orthorhombic Ba3Fe2O5 in Immm, no. 71 was studied in GGA-PBEsol, where its formation energy equals -2.1 eV/atom.

tetragonal Co4Pt5In in P4/mmm, no. 123 was studied in r²SCAN, where its formation energy equals -0.2 eV/atom.

trigonal CsMnFeO6 in P-31m, no. 162 was studied in BEEF-vdW (remark: not the ground state; doubtful: it includes the strain energy of another functional's geometry), where its formation energy equals -1.2 eV/atom.

cubic KCaTa2O6 in Fm-3m, no. 225 was studied in GGA-PBEsol, where its formation energy equals -2.9 eV/atom.

C14H12N2Se4 in P-1 was studied in r2SCAN+D3(BJ), where its formation energy equals 0.0 eV/atom.

cubic CrAg3 in Pm-3m, no. 221 was studied in PET-OMat-S (machine-learned potential), where its formation energy equals 0.3 eV/atom.

Within HSE, rhombohedral Ba3ZnSe4 in R-3c, no. 167 is found to have a formation energy of -1.9 eV/atom.

Within r²SCAN, rhombohedral CoMn2VO6 in R3, no. 146 (remark: doubtful: it includes the strain energy of another functional's geometry) is found to have a formation energy of -2.0 eV/atom.

tetragonal Hf2NbGe2 in P4/mbm, no. 127 was studied in GGA-PBEsol, where its formation energy equals -0.7 eV/atom.

orthorhombic Li2AgTaSe2S2 in Fmm2, no. 42 was studied in HSE, where its formation energy equals -1.0 eV/atom.

triclinic C13H17Cl2N5O2Pt in P-1, no. 2 was studied in rVV10, where its formation energy equals -0.2 eV/atom.

Within GGA-PBEsol, orthorhombic K2SBr3Cl3 in Fmm2, no. 42 is found to have a formation energy of -1.0 eV/atom.

triclinic Cd2SiGeP3Sb in P1, no. 1 was studied in GGA-PBEsol, where its formation energy equals -0.1 eV/atom.

tetragonal AlCoNi2C in P4/mmm, no. 123 was studied in r²SCAN, where its formation energy equals -0.2 eV/atom.

Within GGA-PBEsol, triclinic HfTiMo2O10 in P-1, no. 2 is found to have a formation energy of -2.5 eV/atom.

Within BLYP, monoclinic Mg4Sn2S3Se3 in Cm, no. 8 (remark: doubtful: it includes the strain energy of another functional's geometry) is found to have a formation energy of -1.1 eV/atom.

cubic VGe in P213, no. 198 was studied in BEEF-vdW, where its formation energy equals -0.2 eV/atom.

Within SCAN, triclinic C4H20Al4Cl2P2O6 in P-1, no. 2 (remark: doubtful: it includes the strain energy of another functional's geometry) is found to have a formation energy of -0.9 eV/atom.

orthorhombic PdPt7Sn in Imm2, no. 44 was studied in r²SCAN, where its formation energy equals -0.2 eV/atom.

Within RPA@r2SCAN, rhombohedral Bi2S2Se in R3m, no. 160 (remark: doubtful: it includes the strain energy of another functional's geometry) is found to have a formation energy of -0.5 eV/atom.

orthorhombic CaAu5Pb2 in Immm, no. 71 was studied in MACE-MPA-0 (machine-learned potential), where its formation energy equals -0.3 eV/atom.

tetragonal CdZn4S2Se3 in I-4m2, no. 119 was studied in r2SCAN-L, where its formation energy equals -0.8 eV/atom.

rhombohedral TiAg in R-3m, no. 166 was studied in r2SCAN-L, where its formation energy equals 0.2 eV/atom. Measurements on TiAg (P4/nmm) find a formation enthalpy of -3.199 kJ/mol (powder, direct synthesis calorimetry).

H3PSe4 in Cm was studied in r2SCAN+D3(BJ), where its formation energy equals 0.0 eV/atom.

Ni2CdZnSe4 in I-42m was studied in r²SCAN, where its formation energy equals -0.4 eV/atom.

orthorhombic FeCo4Ga3 in Pmmm, no. 47 was studied in r²SCAN (remark: doubtful), where its formation energy equals -0.2 eV/atom.

tetragonal Ti3Mn2Pd in P4/mmm, no. 123 was studied in OFR2 (remark: doubtful: it includes the strain energy of another functional's geometry), where its formation energy equals -0.4 eV/atom.

Within GGA-PBEsol, orthorhombic La4PtO8 in Cmmm, no. 65 is found to have a formation energy of -2.7 eV/atom.

Within SCAN+rVV10, monoclinic PdSnSe4 in C2/m, no. 12 (started as C2/m) is found to have a formation energy of -0.3 eV/atom.

orthorhombic Mo2Co2Al in Immm, no. 71 was studied in GGA-PBEsol, where its formation energy equals 0.0 eV/atom.

Cu2ZnGeTe4 in I-4 was studied in HSE (remark: doubtful: it includes the strain energy of another functional's geometry), where its formation energy equals -0.3 eV/atom.

Within GGA-PBEsol, rhombohedral Ba6Ni5O15 in R32, no. 155 is found to have a formation energy of -1.8 eV/atom.